First-principles data

At the MACE-MPA-0 (machine-learned potential) level, MnFe2PtGe2 (space group P3m1) shows a modulus of rigidity (Hill average) of 24.41 GPa, a VRH-averaged elastic modulus E of 65.13 GPa, an elastic constant C11 of 160.7 GPa, an elastic constant C12 of 89.11 GPa, an elastic constant C13 of 18.78 GPa and an elastic constant C33 of 80.81 GPa.
According to DFT-PBEsol, BaFe2HfO6 (space group P4/mmm) has a net magnetic moment μ of 0.4 Bohr magnetons per atom.
According to HSE06@PBE, cubic K2SiF6 (space group Fm-3m) (under uniaxial strain of +0.8% in the [001] direction) has a calculated band gap E_g of 9.4 eV. In the lab, unstrained K2SiF6 (Fm-3m) shows an optical gap of 9.6 eV (powder, 7.3 K, exciton peak in synchrotron VUV luminescence excitation spectrum).
According to HSE06@PBE, a 2D slab of GeSe (biaxial in-plane strain ε = +2%) has a calculated band gap E_g of 1.4 eV.
According to PET-OMAD-S+D3(BJ) (machine-learned potential), ordered In0.5Ga1.5O3 (space group R3) (under biaxial strain of +3% in the (0001) plane) has a strain energy per atom of 22.71 meV per atom and a half-trace of the in-plane stress tensor (compression negative) of 11.43 GPa.
According to optB86b-vdW, TaNbWC3 (space group P3m1) (under biaxial strain of -1% in the (0001) plane) has an electronic density of states near the Fermi level (within about 0.2 eV) of 0.409 states/eV per atom.
At the DFT (LDA) level, Ge4N4OS (space group Cm) (-2% biaxial strain in the (001) plane) (remark: doubtful) shows a harmonic mean of the directional hole effective masses of 2.268 m0.
At the GFN1-xTB (tight binding) level, Si7C (space group C2/m) (+0.75% biaxial strain in the (001) plane) shows an electronic density of states near the Fermi level (within about 0.4 eV) of 0.120 states/eV per atom.
According to DFT-PBE, NaCl-type LaBi has a B_0 of 48 GPa. Experimentally, LaBi (Fm-3m) has a bulk modulus of 52 GPa (rock salt (B1), powder, high-pressure synchrotron XRD).
At the PBE+D3(BJ) level, ordered ZrS0.5Se1.5 (space group P3m1) shows a unit cell dimension a of 3.714 angstrom, a c of 11.92 angstrom, a theoretical density of 5.265 g/cm³ and a mean nearest-neighbor separation of 2.642 angstrom.
At the CHGNet 0.3.0+D3(BJ) (machine-learned potential) level, ordered In0.25Ga0.75As0.5Sb0.5 (space group Pm) shows a volume of 27 A^3/atom.
At the DFT-r2SCAN level, TiAl (space group P-6m2) (-3% biaxial strain in the (0001) plane, other dimensions held) shows an electronic density of states near the Fermi level (within about 0.2 eV) of 0.972 states/eV per atom and a Fermi-surface average of v_F of 3.511 10⁵ m/s.